Computed values

We ran PBE on YBiSc2O6 (P-3m1, #164) (1 + 1 superlattice) and found that its computed band gap Eg is 1.46 eV.

We ran HSE03 on a 2D form of CuI (copper(I) iodide) (two layers, parallel, I over I) and found that its computed band gap Eg is 2.88 eV.

We ran PBEsol on MgCdPbZnTe4 (Cm, #8) (2 + 2 superlattice) and found that its computed band gap Eg is 1.33 eV.

When a 2D form of PtSSe (two layers, turned 180°, Se over Se) is calculated with LDA, the computed band gap Eg is 0.60 eV.

We ran WC on Sc2InN3 (Immm, #71) and found that its computed band gap Eg is 1.10 eV.

When a 2D form of In2SeS (two layers, parallel, Se over a hollow) is calculated with HSE06@PBE, the computed band gap Eg is 1.85 eV.

When B1 zirconium nitride is calculated with WC, the computed band gap Eg is 0.00 eV. In the lab, it shows a band gap of 0 eV (a metal, no gap).

When LaPd2Ge2 (I4/mmm) is calculated with PBE, the computed band gap Eg is 0.00 eV. As measured, it has a band gap of 0 eV (a metal, no gap).